Task: estimate the r²SCAN-L result for ScPdSi in P-6m2.
Answer: DOS within ~0.2 eV of E_F 0.407 states/eV per atom

Task: estimate the r2SCAN meta-GGA result for a Mo(Nb) center in Li2NbO6Ta in P4mm, No. 99 (1-in-4 replacement).
Answer: unit-cell edge length a 5.519 Å, c 4.065 Å, mean distance between the dopant and its 5 nearest neighbours 1.923 Å and atomic volume change ΔΩ/Ω_0 -0.390 %

Q: What does PET-MAD-S 1.6 (machine-learned potential) give for the (110) surface of Fr2TlRhF6 in Fm-3m (9.8 Å film)?
A: The surface formation energy is 0.36 J/m^2.

Q: What does LAK give for a Mg(In) (q = 0) center (site 1 of 2) in HfIn2MgO6 in R3, No. 146 (relative to the pure elements, supercell of 40 atoms) (remark: doubtful: it includes the strain energy of another functional's geometry)?
A: The formation energy E_f is 0.18 eV.

Task: estimate the r2SCAN meta-GGA result for a (110)-oriented MnTiVW surface in F-43m, No. 216 (film thickness 8.5 Å).
Answer: mean nearest-neighbour distance 2.504 Å, vertical distance between the film's topmost and bottommost nuclei 6.514 Å and shortest interatomic distance d_min 2.443 Å

Task: estimate the r2SCAN meta-GGA result for Co substituting for Cu in LuCuAs2 in P4/nmm (1 in 8).
Answer: DOS within ~0.4 eV of E_F 0.249 states/eV per atom, degree of spin polarisation around E_F -12.78 %, net magnetic moment of the simulation cell (spin only) 2.292 μ_B and largest local magnetic moment (spin contribution) 1.875 μ_B

Task: estimate the DFT-LDA result for Al3BaZn in I-4m2, No. 119 (remark: doubtful: it includes the strain energy of another functional's geometry).
Answer: ΔH_f -0.23 eV/atom

Q: What does r2SCAN meta-GGA give for Hg2Mg2SeTe3 in Pm, No. 6?
A: The B_0 is 40 GPa.

Q: What does HSE06 hybrid DFT give for Ga2Ir3La3 in Cmcm, No. 63?
A: The DOS within ~0.4 eV of E_F is 0.489 states/eV per atom.

Task: estimate the DFT (PBEsol) result for an As(Zn) center in ilmenite-type O3TiZn in R-3, No. 148 (1-in-8 replacement).
Answer: ΔE_sub 2.86 eV

Task: estimate the PET-OMat-S (machine-learned potential) result for monoclinic ScOF in P21/c.
Answer: volume 11.8 Å³/atom
Experimentally, it has a volume of 11.46 Å³/atom (diffraction).

Task: estimate the DD-r²SCANH result for Br6InTlZr in R3, No. 146.
Answer: computed electronic band gap 3.68 eV

Task: estimate the HSE03 result for Al4PtRu in R-3m, No. 166.
Answer: DOS within ~0.4 eV of E_F 0.402 states/eV per atom

Task: estimate the r2SCAN meta-GGA result for an As(N) center in beta-CN2Sr in R-3m, No. 166 (1-in-16 replacement).
Answer: unit-cell edge length a 4.055 Å, c 15.20 Å, average distance from the dopant site to its nearest neighbor 1.743 Å and atomic volume change ΔΩ/Ω_0 4.892 %

Q: What does MS1 give for GaIn4Te5 in Immm, No. 71?
A: The computed electronic band gap is 0.00 eV.

Q: What does HSE06+D3(BJ) give for a two-dimensional structure of MoS2Se2Ta in P2/m, No. 10 (1L nanosheet)?
A: The computed electronic band gap is 0.00 eV.